Within DFT (PBEsol), tetragonal SnCa4Te5 [I4/mmm, tetragonal] (remark: without LO-TO splitting) is found to have a highest Γ-point phonon frequency of 185 cm-1.
When unstrained WS2 (P63/mmc) is measured, the highest zone-centre phonon is 438.3 cm⁻¹ (powder, 300 K, infrared reflectance). hexagonal tungsten disulphide (WS2) [P6_3mc, hexagonal] (on the lattice of SnS2) was studied in rVV10 (remark: without LO-TO splitting), where its highest Γ-point phonon frequency equals 305 cm-1.
rhombohedral SiNH6F [R3m, rhombohedral] was studied in HSE06+D3 (remark: without LO-TO splitting), where its highest Γ-point phonon frequency equals 2955 cm-1.
monoclinic Zn3PI3 [Pm, monoclinic] (-3.6% uniaxial strain along [100]) was studied in DFT (r2SCAN) (remark: without LO-TO splitting), where its highest Γ-point phonon frequency equals 384 cm-1.
tetragonal ordered Si0.125Ge0.875 [P-4m2, tetragonal] (at 8 GPa) was studied in Tersoff (force field) (remark: without LO-TO splitting), where its highest Γ-point phonon frequency equals 479 cm-1.
Within DFT (r2SCAN), cubic ZnRu2W [Fm-3m, cubic] (at 7.5 GPa) (remark: without LO-TO splitting) is found to have a highest Γ-point phonon frequency of 261 cm-1.
Ga3AlBP5 [R3m] (-2.25% uniaxial strain along [11-20]) was studied in PET-MAD-S 1.6+D3(BJ) (machine-learned potential) (remark: without LO-TO splitting), where its highest Γ-point phonon frequency equals 711 cm-1.
cubic silver tetracyanoborate (AgBC4N4) [P-43m, cubic] was studied in DFT (PBEsol) (remark: without LO-TO splitting), where its highest Γ-point phonon frequency equals 2269 cm-1.
Within DFT (r2SCAN), In3Ga2As2Sb3 [R3m] (remark: without LO-TO splitting) is found to have a highest Γ-point phonon frequency of 246 cm-1.
Within PET-MAD-S 1.6 (machine-learned potential), tetragonal Zn2PdMg [I4/mmm, tetragonal] (remark: without LO-TO splitting) is found to have a highest Γ-point phonon frequency of 278 cm-1.
Within PET-OMat-S (machine-learned potential), La2RuTe [R-3m] (remark: without LO-TO splitting) is found to have a highest Γ-point phonon frequency of 140 cm-1.
Within DFT (PBEsol), monoclinic Cs3At2IBr3Cl3 [Cm, monoclinic] (remark: without LO-TO splitting) is found to have a highest Γ-point phonon frequency of 238 cm-1.
Within hybrid DFT (HSE06), Ba2Cd2P2O [I4/mmm] (remark: without LO-TO splitting) is found to have a highest Γ-point phonon frequency of 357 cm-1.
tetragonal NiMgSi [P4/nmm, tetragonal] was studied in DFT (PBEsol) (remark: without LO-TO splitting), where its highest Γ-point phonon frequency equals 355 cm-1.
trigonal PdV2SrO8 [P-3, trigonal] was studied in PET-MAD-S 1.6 (machine-learned potential) (remark: without LO-TO splitting), where its highest Γ-point phonon frequency equals 966 cm-1.
Cs2MgH4 [I4/mmm] was studied in DFT (PBEsol) (remark: without LO-TO splitting), where its highest Γ-point phonon frequency equals 1032 cm-1.
orthorhombic SnAgZnBaGe [Imm2, orthorhombic] was studied in hybrid DFT (HSE06) (remark: without LO-TO splitting), where its highest Γ-point phonon frequency equals 184 cm-1.
Within DFT (LDA), tetragonal CuAg2SbTe4 [I-42m, tetragonal] (remark: without LO-TO splitting) is found to have a highest Γ-point phonon frequency of 188 cm-1.
Nb6Cr [C2/m] (+1% uniaxial strain along [100]) was studied in hybrid DFT (HSE06) (remark: without LO-TO splitting), where its highest Γ-point phonon frequency equals 258 cm-1.
LiZn2InSe4 [I-42m] was studied in MACE-MPA-0 (machine-learned potential) (remark: without LO-TO splitting), where its highest Γ-point phonon frequency equals 379 cm-1.
tetragonal ZnAgAu2 [P4/mmm, tetragonal] was studied in DFT (r2SCAN) (remark: without LO-TO splitting), where its highest Γ-point phonon frequency equals 169 cm-1.
In the lab, Ge0.25Si0.75 (diamond-type random alloy, Fd-3m) shows a highest zone-centre phonon of 502 cm⁻¹ (film, 300 K, Raman scattering). Within DFT (r2SCAN), tetragonal ordered Ge0.25Si0.75 [P-4m2, tetragonal] (-1.5% biaxial strain in the (001) plane) (remark: without LO-TO splitting) is found to have a highest Γ-point phonon frequency of 505 cm-1.
Within hybrid DFT (HSE06), cubic TaHf3O [Pm-3m, cubic] (+4.5% uniaxial strain along [110]) (remark: without LO-TO splitting) is found to have a highest Γ-point phonon frequency of 519 cm-1.
Within PET-MAD-S 1.6 (machine-learned potential), tetragonal InMg2 [I4/mmm, tetragonal] (remark: without LO-TO splitting) is found to have a highest Γ-point phonon frequency of 222 cm-1.